Simulation summary

ScAlO3 perovskite (Pnma) / PBE / lattice parameter a: 5.264 Å / unit-cell edge length b: 7.299 Å / lattice constant c: 4.974 Å / mass density: 4.169 g cm⁻³ / ⟨dNN⟩: 1.942 Å / minimum first-shell distance around Al: 1.899 Å; vs experiment: a = 5.232, b = 7.205, c = 4.937 Å (283 K, diffraction, on the paper's own axes), density 4.28 g/cm³ (perovskite)
ordered Al2Ge0.5Si0.5S5 (Pmn21) / PBE / lattice parameter a: 7.179 Å / unit-cell edge length b: 9.967 Å / lattice constant c: 9.796 Å / mass density: 2.507 g cm⁻³ / ⟨dNN⟩: 2.230 Å / minimum first-shell distance around Al: 2.248 Å
ordered Co2Hf0.5Zr0.5Si2 (C2/m), +1% biaxial strain in the (010) plane / r²SCAN / lattice parameter a: 10.37 Å / unit-cell edge length b: 3.681 Å / lattice constant c: 7.491 Å / mass density: 7.691 g cm⁻³ / ⟨dNN⟩: 2.355 Å / minimum first-shell distance around Zr: 2.880 Å
ordered InP0.5As0.5 (P-4m2) / PBEsol / lattice parameter a: 4.232 Å / lattice constant c: 5.980 Å / mass density: 5.203 g cm⁻³ / ⟨dNN⟩: 2.577 Å
magnesium tin oxide (MgSn2O4) (Imma) / LDA / lattice parameter a: 6.212 Å / unit-cell edge length b: 6.928 Å / lattice constant c: 8.724 Å / mass density: 5.763 g cm⁻³ / ⟨dNN⟩: 2.084 Å / shortest distance between tin and a neighbouring atom: 2.065 Å
ordered ZnS0.5Se0.5 (P3m1), -3.6% biaxial strain in the (0001) plane / r²SCAN / lattice parameter a: 3.765 Å / lattice constant c: 26.15 Å / mass density: 5.004 g cm⁻³ / ⟨dNN⟩: 2.342 Å / minimum first-shell distance around Se: 2.383 Å / longest center-to-vertex distance in the Se coordination polyhedron: 2.438 Å
alpha-strontium disilicide, -1.5% biaxial strain in the (111) plane / r²SCAN / lattice parameter a: 6.489 Å / mass density: 3.496 g cm⁻³ / ⟨dNN⟩: 2.650 Å / minimum first-shell distance around Sr: 3.214 Å / longest center-to-vertex distance in the Sr coordination polyhedron: 3.383 Å / perpendicular strain ε⊥ along the (111) normal: 0.714 %; vs experiment: unstrained SrSi2 (P4332): a = 6.534 Å (polycrystal, powder X-ray diffraction); unstrained SrSi2 (cubic, P4332): density 3.35 g/cm³
intermetallic TaNb2Ru9 (Cmmm) / r²SCAN / lattice parameter a: 5.479 Å / unit-cell edge length b: 16.44 Å / lattice constant c: 3.878 Å / mass density: 12.14 g cm⁻³ / ⟨dNN⟩: 2.737 Å / minimum first-shell distance around Nb: 2.737 Å
ordered ZnSe0.5Te0.5 (R3m), -1% uniaxial strain along [0001] / PBEsol / lattice parameter a: 4.155 Å / lattice constant c: 20.09 Å / mass density: 5.596 g cm⁻³ / ⟨dNN⟩: 2.484 Å / minimum first-shell distance around Se: 2.428 Å / longest center-to-vertex distance in the Se coordination polyhedron: 2.501 Å
MoHfCN (P-6), at 4 GPa / r²SCAN / lattice parameter a: 5.269 Å / lattice constant c: 5.843 Å / mass density: 10.65 g cm⁻³ / ⟨dNN⟩: 2.089 Å / minimum first-shell distance around N: 2.105 Å / longest center-to-vertex distance in the N coordination polyhedron: 2.198 Å
ordered Sn0.5Ge0.5O (P4/nmm), +1.6% biaxial strain in the (001) plane / rev-vdW-DF2 / lattice parameter a: 3.789 Å / lattice constant c: 9.138 Å / mass density: 5.654 g cm⁻³ / ⟨dNN⟩: 2.180 Å / minimum first-shell distance around O: 2.127 Å / longest center-to-vertex distance in the O coordination polyhedron: 2.234 Å
Zr7P4O8 (P-1), +0.5% uniaxial strain along [010] / r²SCAN / lattice parameter a: 6.473 Å / unit-cell edge length b: 6.773 Å / lattice constant c: 7.785 Å / mass density: 4.809 g cm⁻³ / ⟨dNN⟩: 2.202 Å / minimum first-shell distance around P: 2.550 Å
MgLi2Si2O6 (R-3) / PBE / lattice parameter a: 5.065 Å / lattice constant c: 15.71 Å / mass density: 2.716 g cm⁻³ / ⟨dNN⟩: 1.720 Å
europium titanium oxide (Eu3TiO5) (I4/mcm) / PBE+U / lattice parameter a: 6.930 Å / lattice constant c: 11.54 Å
rock-salt carborundum (Fm-3m) / PBEsol / lattice parameter a: 4.037 Å / mass density: 4.048 g cm⁻³ / ⟨dNN⟩: 2.018 Å; vs experiment: SiC (phase not stated): density 3200 kg/m³ (filament)
cadmium manganese selenide (CdMnSe2) (Pm), +3% biaxial strain in the (100) plane / r²SCAN / lattice parameter a: 7.171 Å / unit-cell edge length b: 4.386 Å / lattice constant c: 7.565 Å / mass density: 4.844 g cm⁻³ / ⟨dNN⟩: 2.586 Å / minimum first-shell distance around Cd: 2.651 Å
Cr3Si-type PtMo3 / PBEsol / lattice parameter a: 4.958 Å / mass density: 13.16 g cm⁻³ / ⟨dNN⟩: 2.552 Å / minimum first-shell distance around Mo: 2.479 Å / longest center-to-vertex distance in the Mo coordination polyhedron: 3.036 Å; vs experiment: a = 4.989 Å (A15)
TiSi3O8 (R3m), R3m order with 50% unlike pairs / PBEsol / lattice parameter a: 5.380 Å / lattice constant c: 26.95 Å / mass density: 1.918 g cm⁻³ / ⟨dNN⟩: 1.630 Å
monoclinic potassium chlorostannate, +0.8% biaxial strain in the (010) plane / r²SCAN / lattice parameter a: 7.123 Å / unit-cell edge length b: 7.137 Å / lattice constant c: 12.29 Å / mass density: 2.654 g cm⁻³ / ⟨dNN⟩: 2.615 Å / minimum first-shell distance around Sn: 2.447 Å; vs experiment: K2SnCl6 (P21/c): a = 6.983, b = 7.012 Å (40 K, neutron powder diffraction, on the paper's own axes); unstrained K2SnCl6 (cubic, Fm-3m): density 2.71 g/cm³
MnP-type PdGe (Pnma), -2% biaxial strain in the (010) plane / PBEsol / lattice parameter a: 5.595 Å / unit-cell edge length b: 3.684 Å / lattice constant c: 6.075 Å / mass density: 9.498 g cm⁻³ / ⟨dNN⟩: 2.472 Å / minimum first-shell distance around Pd: 2.472 Å; vs experiment: PdGe (Pnma): a = 5.8, b = 3.5 Å (powder, X-ray diffraction, on the paper's own axes)
cubic caesium lead bromide, at 2 GPa / PBE / lattice parameter a: 5.821 Å / mass density: 4.882 g cm⁻³ / ⟨dNN⟩: 3.151 Å; vs experiment: CsPbBr3 (orthorhombic, Pnma) at ambient pressure: density 4.87 g/cm³ (300 K); CsPbBr3 (perovskite, Pm-3m) at ambient pressure: a = 5.874 Å (high-temperature form)
sodium bismuth hydride (NaBiH6) (R-3) / PBE (remark: doubtful) / lattice parameter a: 5.081 Å
FePdNi2 (R3m), -3% uniaxial strain along [0001] / r²SCAN / lattice parameter a: 2.631 Å / lattice constant c: 24.18 Å / mass density: 9.612 g cm⁻³ / ⟨dNN⟩: 2.480 Å / minimum first-shell distance around Pd: 2.606 Å / longest center-to-vertex distance in the Pd coordination polyhedron: 2.631 Å
barium nickel vanadium oxide (Ba3NiV2O9) (P63/mmc) / PBE+U / lattice parameter a: 5.760 Å / lattice constant c: 13.94 Å
ordered Ge0.5Si0.5O2 (P21), at 3 GPa / PBEsol / lattice parameter a: 4.792 Å / unit-cell edge length b: 4.803 Å / lattice constant c: 6.692 Å / mass density: 3.552 g cm⁻³ / ⟨dNN⟩: 1.666 Å / minimum first-shell distance around Si: 1.620 Å
intermetallic ScTaNb2Mn2 (Imm2), at 5 GPa / PBEsol / lattice parameter a: 5.059 Å / unit-cell edge length b: 5.348 Å / lattice constant c: 6.859 Å / mass density: 9.336 g cm⁻³ / ⟨dNN⟩: 2.605 Å / minimum first-shell distance around Ta: 2.774 Å
HfZr3C2N2 (Cm) / PBE / lattice parameter a: 10.89 Å / unit-cell edge length b: 3.281 Å / lattice constant c: 5.683 Å / mass density: 8.375 g cm⁻³ / ⟨dNN⟩: 2.306 Å / conventional unit cell angle β: 100.0 deg
Bi2Sb2As3Br3 (Cm) / PBE+D3(BJ) / lattice parameter a: 15.18 Å / unit-cell edge length b: 4.053 Å / lattice constant c: 9.179 Å / mass density: 6.621 g cm⁻³ / ⟨dNN⟩: 2.751 Å / conventional unit cell angle β: 90.70 deg
intermetallic AgCu2Ga (F-43m) / PBEsol / lattice parameter a: 6.010 Å / mass density: 9.322 g cm⁻³ / ⟨dNN⟩: 2.602 Å
CaSO4 (F-43m), -2% uniaxial strain along [111] / PBE / lattice parameter a: 8.514 Å / mass density: 1.466 g cm⁻³ / ⟨dNN⟩: 1.601 Å / minimum first-shell distance around O: 1.482 Å / longest center-to-vertex distance in the O coordination polyhedron: 1.483 Å / ⟨ε⊥⟩: 0.788 %; vs experiment: unstrained CaSO4 (orthorhombic, Cmcm): density 2.96 g/cm³ (298 K)
Ga5NP2As2 (R3m) / PBE / lattice parameter a: 3.849 Å / lattice constant c: 47.11 Å / mass density: 4.735 g cm⁻³ / ⟨dNN⟩: 2.290 Å
orthorhombic platinum monosilicide (Pnma) / PBE / lattice parameter a: 5.654 Å / unit-cell edge length b: 3.630 Å / lattice constant c: 5.996 Å / mass density: 12.04 g cm⁻³ / ⟨dNN⟩: 2.437 Å / minimum first-shell distance around Si: 2.437 Å; vs experiment: a = 5.61, b = 3.6, c = 5.95 Å (powder, X-ray diffraction, on the paper's own axes), density 12.4 g/cm³ (orthorhombic, 298 K)